## orthorhombic Cu$_2$GeSe$_3$, biaxially strained by +1% in the (001) plane
LDA results
calculated band gap: 0.00 eV
experimental value: unstrained Cu2GeSe3 (Imm2): band gap = 0.78 eV (direct)

## trigonal Ge$_2$SbScS$_5$ (P3m1)
vdW-DF-C09 results
calculated band gap: 0.63 eV

## B1 AgCl
GW (G0W0@PBE) results
calculated band gap: 2.31 eV
experimental value: band gap = 3.2 eV (indirect)

## monoclinic HfZrTa$_2$Si$_4$ (Pm)
PBE results
calculated band gap: 0.00 eV

## cubic BaClI (F-43m)
PBE results
calculated band gap: 4.51 eV

## B6N5As (Cm), at 12 GPa
PBEsol results
remark: doubtful: the gap is so narrow that the bands may be crossed or inverted
calculated band gap: 0.04 eV

## monoclinic ordered In0.25Ga0.25Al0.5P (Cm)
HSE06@PBE results
calculated band gap: 2.07 eV

## hexagonal YLaCl$_6$ (P-6), +3% (0001) biaxial strain, out-of-plane dimension fixed
PBE results
calculated band gap: 3.71 eV

## rhombohedral LaCo$_3$B$_4$O$_{12}$ (R32)
HSEsol results
calculated band gap: 3.82 eV

## monoclinic Bi$_3$SbSeTe$_5$ (Pm), uniaxially strained by -2.4% along [100]
PBE0@PBE results
calculated band gap: 1.02 eV

## orthorhombic Al$_3$B$_5$N$_8$ (Pmm2)
HSE06@PBE results
calculated band gap: 4.83 eV

## monoclinic AlTaO$_4$ (P2/c)
HSE06@PBE results
calculated band gap: 5.45 eV

## orthorhombic HfTi$_3$O$_8$ (Cmmm), biaxially strained by -1% in the (001) plane
GFN1-xTB (tight binding) results
calculated band gap: 1.45 eV

## monoclinic W$_3$MoO$_{12}$ (Cm), uniaxially strained by -2.4% along [100]
HSE06@PBE results
calculated band gap: 2.59 eV

## tetragonal In$_3$GaP$_4$ (I-42m), fixed In$_3$GaSe$_4$ cell
r²SCAN results
calculated band gap: 0.00 eV
experimental value: In0.75Ga0.25P (P63mc): band gap = 1.6 eV (nanostructure, 10 K, photoluminescence assigned to band-to-band emission)

## rhombohedral Hf$_2$ZrN$_2$ (R3m)
RPBE results
calculated band gap: 0.00 eV

## trigonal CaZnO$_2$ (P3m1), biaxially strained by +2% in the (0001) plane
revPBE+D3(BJ) results
calculated band gap: 2.29 eV

## hexagonal CdS, at a pressure of 3 GPa
GW (G0W0@PBE) results
calculated band gap: 2.04 eV
experimental value: CdS (P63mc) at ambient pressure: band gap = 2.42 eV (bulk)

## CdHgBr4 (P-4m2), -0.75% biaxial strain in the (001) plane
r²SCAN+D3(BJ) results
calculated band gap: 2.17 eV

## monoclinic PdNb$_2$S$_3$Se$_3$ (Cm), uniaxially strained by -1.6% along [010]
PBE+D3(BJ) results
calculated band gap: 0.00 eV

## hexagonal HfRuN$_2$ (P-6m2), fixed HfZrN$_2$ cell
r²SCAN results
calculated band gap: 0.00 eV

## rhombohedral Sc$_3$InN$_4$ (R-3m)
PBE results
calculated band gap: 0.67 eV

## tetragonal ScYAlN$_3$ (I4mm), fixed ScInAlN$_3$ cell
LDA results
remark: doubtful: the gap is so narrow that the bands may be crossed or inverted
calculated band gap: 0.14 eV

## monoclinic InGa$_3$Al$_2$N$_6$ (Cm), biaxially strained by +0.75% in the (001) plane
HSE06@PBE results
calculated band gap: 2.77 eV